DFT results

Compound	Symmetry	Case	Theory	Remark	Result	experiment
AlFeMnW	F-43m	-	MACE-MPA-0 (machine-learned potential)	-	bulk modulus 218 GPa	-
LaPb	Pm-3m	on the lattice of LaIn	HSE06	-	density of states within about 0.2 eV of the Fermi level 1.110 states/eV per atom; mean Fermi velocity 5.052 10⁵ m/s; elastic constant C11 -31.98 GPa; elastic constant C12 107.0 GPa; elastic constant C44 -27.24 GPa	-
HfIn<sub>4</sub>Rh<sub>6</sub>Ti	Amm2	-1% biaxial strain in the (001) plane	PET-MAD-S 1.6 (machine-learned potential)	doubtful: it relaxed to a cell whose proportions differ from the given one's by over 8%	volume 16.2 Å³/atom	-
CuGaN2Se6	P-31c	-	rev-vdW-DF2	-	volume 18.9 Å³/atom	-
La2Pd2ZnCd	P-3m1	-	MACE-MPA-0 (machine-learned potential)	-	energy of formation -0.63 eV/atom	-
C<sub>2</sub>LaZr	R-3m	-	RPA@r²SCAN	-	energy of formation -0.24 eV/atom	-
NiPdZn<sub>10</sub>	Imm2	+1.5% uniaxial strain along [010]	GGA-PBEsol	-	volume 13.4 Å³/atom	-
Nb<sub>7</sub>Ru	Im-3m	-	LDA	-	energy of formation -0.10 eV/atom	-
GaInP<sub>2</sub>	P3m1	-	GGA-PBEsol	without LO-TO splitting	top optical phonon 364 cm-1	GaInP2 (alloy, F-43m): highest zone-centre phonon = 372 cm⁻¹ (infrared transmission)
BaZrO<sub>3</sub> (BZO)	R-3	-	r²SCAN	-	volume 16.4 Å³/atom	BaZrO3 (Pm-3m): volume = 14.73 Å³/atom (diffraction)
Mn<sub>4</sub>N (tetramanganese nitride)	Pm-3m	-1.5% biaxial strain in the (110) plane	SevenNet-l3i5 (machine-learned potential)	-	energy relative to the unstrained cell 3.843 meV/atom; mean in-plane stress, positive in tension -4.216 GPa	-
NiOs<sub>2</sub>PdSn<sub>4</sub>Ta<sub>4</sub>	I-4	+3% biaxial strain in the (001) plane	HSE06	-	volume 19.9 Å³/atom	-
As<sub>6</sub>Ba<sub>3</sub>HfZr<sub>2</sub>	C2/m	-	SevenNet-0 (machine-learned potential)	-	shear modulus (Hill average) 22.84 GPa; Young's modulus (Hill average) 60.49 GPa; Poisson's ratio (Hill average) 0.324; longitudinal speed of sound in a polycrystal 3.780 km/s; transverse speed of sound in a polycrystal 1.928 km/s; elastic Debye temperature 213.0 K	-
C<sub>3</sub>SiTi<sub>8</sub>	R-3m	+1.2% biaxial strain in the (10-10) plane	PET-OMat-S (machine-learned potential)	-	volume 15.1 Å³/atom	-
Hf<sub>5</sub>RhRu<sub>4</sub>	P4/mmm	+1% biaxial strain in the (001) plane	GGA-PBEsol	-	volume 16.7 Å³/atom	-
BaBiCuS<sub>3</sub>	P2<sub>1</sub>/m	-	r²SCAN	-	volume 25.3 Å³/atom	-